DFT results

Formula, Space group, Case, Theory, Remark, Theoretical min. direct gap [eV], measured
TeS2, P-3m1, +1.5% biaxial strain in the (0001) plane, SCAN, doubtful: the gap is so narrow that the bands may be crossed or inverted, 0.397, -
Al6WO12, R-3, at 6 GPa, DFT-PBEsol, -, 3.296, -
Hf2ZrSnSe8, P3m1, +3.6% shear strain between [11-20] and [0001], rVV10, -, 0.853, -
Al4HfTiO10, Amm2, -, DFT-r2SCAN, -, 3.755, -
zinc-blende GaN, -, -1.2% (110) biaxial strain, DFT (LDA), -, 2.135, "unstrained GaN (zincblende, F-43m): band gap 3.27 eV (direct)"
MgZn2O3, I4/mmm, +1.5% (001) biaxial strain, DFT-HSE06, -, 4.297, "MgZn2O3 (alloy, P63mc): band gap 3.99 eV (film, optical transmission)"
KLi2F3, I4/mmm, at the lattice parameters of RbLi2F3, DFT-HSE06, -, 8.985, -
Ge3SiO8, Pmmm, -, DFT-PBEsol, -, 2.213, -